Computed values

1. CSScY (space group P6₃mc, #186), Si replacing C (Si_C), 1-in-8 replacement: DFT (PBEsol) substitution energy 1.1 eV
2. Al₆InN₈Sc (space group P3m1, #156): DFT (r2SCAN) lattice constant a 3.199 Å, lattice constant c 20.74 Å
3. Rb2ZrBr3Cl3 (space group Fmm2): B3PW91 (remark: doubtful: it includes the strain energy of another functional's geometry) energy of mixing from Rb2ZrBr6 and Rb2ZrCl6 in the Fm-3m structure 1.284 meV/atom
4. ordered Ta₀.₅Nb₀.₅W (110) (space group Fm3̄m, #225), 4.5 Å thick layer: MS1 work function 4.5 eV
5. EuMg₂Sb₂ (space group P3̄m1, #164): DFT (PBEsol) lattice constant a 4.669 Å, lattice constant c 7.503 Å; vs experiment: a = 4.695, c = 7.724 Å (diffraction)
6. stannite Ag₂CdGeSe₄: DFT (r2SCAN) volume 26 Å³ per atom
7. silica (SiO₂) (space group P1, #1), Br replacing O (Br_O) (site 3 of 8), 1-in-32 replacement: DFT (r2SCAN) (remark: doubtful: it includes the strain energy of another functional's geometry) substitution energy 5.5 eV
8. CaGa₂Ni₂ (100) (space group I4/mmm, #139), 4.1 Å thick layer: hybrid DFT (HSE06) (remark: doubtful) density of states within about 0.2 eV of the Fermi level 0.293 states/eV per atom
9. CoSe2 (space group Fd-3m), (001) surface, 7.2 Å film: hybrid DFT (HSE06) (remark: doubtful: it includes the strain energy of another functional's geometry) surface energy 0.8 J/m²
10. Mo₃Nb₂Ta (space group Pmma, #51): SevenNet-0 (machine-learned potential) lowest optical phonon at the zone centre (negative if imaginary) 66.27 cm⁻¹
11. Cu₃IrRh₃ (0001) (space group P6₃/m, #176), 6.5 Å thick layer: hybrid DFT (HSE06) computed band gap 0.0 eV
12. Al₆Au₂Pd (001) (space group Immm, #71), 6.3 Å thick layer: optB86b-vdW (remark: doubtful: it includes the strain energy of another functional's geometry) surface energy 1.3 J/m²
13. Ag₃Al₂CuNi₂ (space group Pmm2, #25): DFT-LDA density of states within about 0.4 eV of the Fermi level 0.435 states/eV per atom
14. MgHf4N5, (001) film, about 9 Å thick ({100} on the underlying cubic axes): optB86b-vdW density of states within about 0.2 eV of the Fermi level 0.202 states/eV per atom
15. CsF₂H₄K₅ (space group C2/m, #12): hybrid DFT (HSE06) formation energy -1.0 eV per atom
16. famatinite Cu₃S₄Sb (space group I4̄2m, #121), Cr replacing Sb (Cr_Sb), 1-in-4 replacement: HSE12s net spin moment of the cell 1.332 μB, largest spin moment on one atom 2.675 μB
17. FeSc₄Te (001) (space group C2/c, #15), 5.1 Å thick layer: hybrid DFT (HSE06) work function 3.1 eV
18. BK₂LiO₃ (space group C2, #5), neutral K vacancy defect (Vac_K) (14-fold site), 28 atoms per supercell: r2SCAN+D3(BJ) computed widest gap near the Fermi level 4.537 eV, computed gap between filled and empty levels 0.000 eV
19. Cr₃Ni₅ (space group Cmmm, #65), neutral Cr vacancy defect (Vac_Cr) (next to 2 Cr and 10 Ni), 32 atoms per supercell: r2SCAN+rVV10 density of states within about 0.4 eV of the Fermi level 1.045 states/eV per atom, spin polarisation near the Fermi level 39.73 %, net spin moment of the cell 34.73 μB, largest spin moment on one atom 2.616 μB
20. AgNbRb₂Se₄ (space group Fddd, #70): hybrid DFT (HSE06) computed band gap 2.6 eV
21. C-type lutetium pyrosilicate, Cu replacing Si (Cu_Si), 1-in-6 replacement: r2SCAN+rVV10 net spin moment of the cell 3 μB, largest spin moment on one atom 1.140 μB
22. Al₄NiRh₃ (space group P4/mmm, #123): hybrid DFT (HSE06) density of states within about 0.4 eV of the Fermi level 0.263 states/eV per atom
23. MgCu4Bi (space group F-43m), As substituting for Bi, 1 in 4: SG4 substitution energy 0.0 eV
24. C₃Hf₃N₂Zr₂ (space group Cm, #8): r2SCAN+rVV10+SOC density of states within about 0.4 eV of the Fermi level 0.211 states/eV per atom